Simulation summary

compound; space group; method; result; measured
hexagonal La(OH)3; P63/m; r2SCAN+D4; calculated minimum direct band gap 4.31 eV; -
HfMnCo2H; P42/mmc; DFT-r2SCAN; enthalpy of formation -0.29 eV atom⁻¹; -
Ag1 Au1 Hg2 O4; P-1; vdW-DF3-opt2; volume per atom 15.3 A^3/atom; -
lanthanum metaborate; P2_1; DFT-PBE; volume per atom 9.1 A^3/atom; LaB3O6 (C2/c): volume = 10.53 Å³/atom (diffraction)
Ba1 La1 Tl2; Fm-3m; r2SCAN+rVV10; formation energy with respect to competing phases 82 meV atom⁻¹; -
Fe2 Mg2 O5; Cmcm; r2SCAN+U; enthalpy of formation -2.24 eV atom⁻¹; -
cadmium metaphosphate; I-42m; DFT-PBE; enthalpy of formation -1.94 eV atom⁻¹; -
D1a WNi4; -; DFT-PBE; calculated band gap 0.00 eV; -